[GGA-PBEsol] AgCu3O2 [R-3m] (remark: without LO-TO splitting): highest zone-center phonon frequency = 626 cm⁻¹
[MACE-MPA-0+D3(BJ) (machine-learned potential)] MgCdZnS3 [P3m1] (remark: without LO-TO splitting): highest zone-center phonon frequency = 366 cm⁻¹
[PET-OMat-S (machine-learned potential)] In₃BP₃Sb [P3m1] (remark: without LO-TO splitting): highest zone-center phonon frequency = 475 cm⁻¹
[LDA] AlBNAs [P6̄m2], on the lattice of AlBNP (remark: without LO-TO splitting): highest zone-center phonon frequency = 1051 cm⁻¹
[GGA-PBEsol] Ti₃SnO₈ [Cmmm] (remark: without LO-TO splitting): highest zone-center phonon frequency = 776 cm⁻¹
[GGA-PBEsol] zinc metastannate [R32] (remark: without LO-TO splitting): highest zone-center phonon frequency = 644 cm⁻¹
[r²SCAN] WSiGe [P3₂12] (remark: without LO-TO splitting): highest zone-center phonon frequency = 361 cm⁻¹
[revPBE] ZrSSe, ultrathin sheet (remark: without LO-TO splitting): highest zone-center phonon frequency = 306 cm⁻¹
[GGA-PBE] SnGe3O8 [Cmmm] (remark: without LO-TO splitting): highest zone-center phonon frequency = 773 cm⁻¹
[PBE+D3(BJ)] 1T-niobium ditelluride [P3̄m1], +1.5% biaxial strain in the (0001) plane (remark: without LO-TO splitting): highest zone-center phonon frequency = 254 cm⁻¹ [expt.: unstrained NbTe2 (monoclinic distorted 1T, C2/m): highest zone-centre phonon 254.1 cm⁻¹ (Raman spectroscopy)]
[MACE-MPA-0 (machine-learned potential)] H₂InTiO₄ [Pm] (remark: without LO-TO splitting): highest zone-center phonon frequency = 2963 cm⁻¹
[PET-OMat-S (machine-learned potential)] Cs2PdC2 [P-3m1], at 0.5 GPa (remark: without LO-TO splitting): highest zone-center phonon frequency = 1833 cm⁻¹ [expt.: Cs2PdC2 (P-3m1) at ambient pressure: highest zone-centre phonon 1841 cm⁻¹ (powder, Raman)]
[GGA-PBEsol] ordered PbTe₀.₇₅Se₀.₂₅ [Pm3̄m] (remark: without LO-TO splitting): highest zone-center phonon frequency = 90 cm⁻¹
[PET-OMAD-S (machine-learned potential)] t-selenium (remark: doubtful: it relaxed to a cell whose proportions differ from the given one's by over 8%; without LO-TO splitting): highest zone-center phonon frequency = 197 cm⁻¹ [expt.: highest zone-centre phonon 233 cm⁻¹ (trigonal, vibrational spectroscopy)]
[GGA-PBEsol] OsMg₂H₆ [Fm3̄m], +1% biaxial strain in the (111) plane (remark: without LO-TO splitting): highest zone-center phonon frequency = 2087 cm⁻¹
[GGA-PBE] MgCdPCl [Pmm2] (remark: without LO-TO splitting): highest zone-center phonon frequency = 385 cm⁻¹
[SevenNet-0 (machine-learned potential)] ordered Sn₀.₂₅Si₀.₇₅ [P4̄m2], +1% biaxial strain in the (110) plane (remark: without LO-TO splitting): highest zone-center phonon frequency = 410 cm⁻¹
[PET-MAD-S 1.6+D3(BJ) (machine-learned potential)] AlGaInP₃ [P3m1] (remark: without LO-TO splitting): highest zone-center phonon frequency = 441 cm⁻¹
[GGA-PBEsol] cubic perovskite barium stannate, -1% uniaxial strain along [111] (remark: without LO-TO splitting): highest zone-center phonon frequency = 621 cm⁻¹ [expt.: BaSnO3 (cubic perovskite, Pm-3m): highest zone-centre phonon 723 cm⁻¹ (single crystal, LO3 mode, flux-grown, far-IR spectroscopy)]
[GGA-PBE] NaGe2 [P-3m1] (remark: without LO-TO splitting): highest zone-center phonon frequency = 244 cm⁻¹
[GFN1-xTB (tight binding)] BiTe [Fm-3m], +1% biaxial strain in the (110) plane (remark: without LO-TO splitting): highest zone-center phonon frequency = 159 cm⁻¹ [expt.: BiTe (P-3m1): highest zone-centre phonon 128 cm⁻¹ (film, Raman at room temperature)]
[LDA] AlGa [P4/mmm], at 8 GPa (remark: without LO-TO splitting): highest zone-center phonon frequency = 283 cm⁻¹
[PET-OMAD-S+D3(BJ) (machine-learned potential)] Mo4S3Se4Te [Pm] (remark: without LO-TO splitting): highest zone-center phonon frequency = 428 cm⁻¹
[r²SCAN] CaLiF₃ [Pm3̄m] (remark: without LO-TO splitting): highest zone-center phonon frequency = 591 cm⁻¹
[PET-OMat-S (machine-learned potential)] WMoN2 [Pmm2] (remark: without LO-TO splitting): highest zone-center phonon frequency = 583 cm⁻¹
[GGA-PBE] BeZnSeTe [P3m1], +1.5% biaxial strain in the (0001) plane (remark: without LO-TO splitting): highest zone-center phonon frequency = 486 cm⁻¹
[r²SCAN] alpha-Zr [P63/mmc] (remark: without LO-TO splitting): highest zone-center phonon frequency = 144 cm⁻¹
[r²SCAN] Mg2Cd2Se3Te [P3m1], +3.6% biaxial strain in the (0001) plane (remark: without LO-TO splitting): highest zone-center phonon frequency = 294 cm⁻¹
[GGA-PBE] ZnSiPSb [Pmm2] (remark: without LO-TO splitting): highest zone-center phonon frequency = 397 cm⁻¹
[r²SCAN] Hf₂CN [P4/mmm] (remark: without LO-TO splitting): highest zone-center phonon frequency = 553 cm⁻¹
[r²SCAN] CdHg2STe2 [P3m1] (remark: without LO-TO splitting): highest zone-center phonon frequency = 258 cm⁻¹
[PET-OMat-S (machine-learned potential)] V₂YCsO₆ [P4/mmm] (remark: without LO-TO splitting): highest zone-center phonon frequency = 766 cm⁻¹